Formula	Symmetry	Case	Theory	Remark	Result	observed
boron nitride (BN)	P-6m2	-3% biaxial strain in the (0001) plane	DFT-LDA	doubtful	reciprocal of the direction-averaged inverse hole effective mass 0.839 m_e	-
Fe3GaBi	R-3m	+1.6% biaxial strain in the (0001) plane	r2SCAN meta-GGA	-	density of electronic states g(E) within roughly 0.2 eV on either side of the Fermi level 0.525 states/eV per atom; degree of spin polarisation around E_F -25.20 %; largest atomic spin magnetic moment 2.621 μ_B	-
tetraindium tritelluride (In4Te3)	R-3m	-	DFT (PBE)	-	formation enthalpy -0.29 eV/atom	In4Te3 (Pnnm): formation enthalpy = -235.5 kJ/mol (powder, 298.15 K, bomb calorimetry of the reaction with Te to InTe)
Ir2NiRhAl8	C222	-	DFT (PBEsol)	-	theoretical density 6.825 g/cm^3; ⟨d_NN⟩ 2.526 Å; lattice constant a 5.356 Å; lattice constant b 8.334 Å; unit-cell edge length c 8.305 Å; mean bond length between the Rh site and its 10 nearest neighbours 2.577 Å	-
corundum-type indium oxide	-	+4.5% shear strain between [1-100] and [0001]	HSE06@PBE	-	calculated smallest valence-to-conduction band gap at the same k-point 2.659 eV	unstrained In2O3 (bixbyite, Ia-3): optical gap = 3.71 eV
KRbSn2O3	R-3m	-	HSEsol	-	calculated smallest valence-to-conduction band gap at the same k-point 1.876 eV	-
Ca2Hg3Si	R-3m	-	r2SCAN meta-GGA	doubtful: it includes the strain energy of another functional's geometry	formation enthalpy -0.24 eV/atom	-
MnGeSb2TeSe4	Cm	-	r2SCAN meta-GGA	-	formation enthalpy -0.30 eV/atom	-
KLiTe	P4/nmm	+3% biaxial strain in the (001) plane, other dimensions held	GW (G0W0 from PBE)	-	calculated smallest valence-to-conduction band gap at the same k-point 3.739 eV	-
ordered GeS0.5Se0.5	R-3m	-	PET-OMat-S (machine-learned potential)	-	G_VRH 33.91 GPa; Hill-averaged Young's modulus 85.03 GPa; elastic stiffness coefficient c11 102.0 GPa; elastic stiffness coefficient c12 28.87 GPa; elastic stiffness coefficient c13 43.26 GPa; elastic stiffness coefficient c33 82.94 GPa	-
rock-salt MgSe	Fm-3m	-	DFT (PBEsol)	-	relative permittivity ε_r (electronic contribution, averaged over directions) 6.709	electronic permittivity = 5.95 (rock-salt)
AgAl5	P2/m	-	PBE+D3	-	volume per atom 16.2 Å³ per atom	-